1. Si<sub>2</sub>GeSn (No. 160): MACE-MPA-0 (machine-learned potential) heat of formation 0.08 eV per atom
2. GaIn<sub>2</sub>As<sub>2</sub>Sb (No. 156): LAK average DOS within approximately ±0.4 eV of the Fermi level 0.048 states/eV per atom
3. GeSi<sub>2</sub>N<sub>4</sub> (010) (No. 11), 6.0 Å film: PBE specific surface energy 2.30 J/m2
4. rhombohedral antimony(III) selenide, freestanding sheet, 1 layer: PBE+D3(BJ) cleavage energy E<sub>cl</sub> 0.42 J/m2
5. WGeSi (No. 107), neutral Ge-site vacancy, 27-atom cell, from the pure elements: PET-OMAD-S (machine-learned potential) formation energy E<sub>f</sub> 1.78 eV
6. Si<sub>5</sub>Ge<sub>3</sub> (No. 215), In-on-Si substitution (next to 4 Si), 20% In: PW91 (remark: doubtful) net spin magnetic moment per cell 0.001 μ_B, maximum local spin moment 0.000 μ_B
7. ScSnSbTe<sub>4</sub>, freestanding sheet: PBEsol E<sub>vac</sub> − E<sub>CBM</sub> 4.26 eV
8. VTiCN (No. 123): PBEsol heat of formation -1.19 eV per atom
9. niobium(IV) bromide (NbBr<sub>4</sub>) (No. 12), Te-on-Br substitution (site 3 of 3), 4.17% Te: r2SCAN+D3(BJ) net spin magnetic moment per cell 1 μ_B, maximum local spin moment 0.802 μ_B
10. CoMgO<sub>2</sub> (100) (No. 31), 6.6 Å film: PBE (remark: not the ground state) maximum local spin moment 2.352 μ_B
11. zinc-blende aluminium nitride (110), 9.3 Å film: PBE+D3 theoretical minimum direct band gap 2.995 eV [experiment: AlN (F-43m): smallest direct gap = 5.93 eV (film, spectroscopic ellipsometry)]
12. ZnAg<sub>6</sub>Mg (No. 123), Al-on-Mg substitution, 1 in 4: LDA average DOS within approximately ±0.4 eV of the Fermi level 0.276 states/eV per atom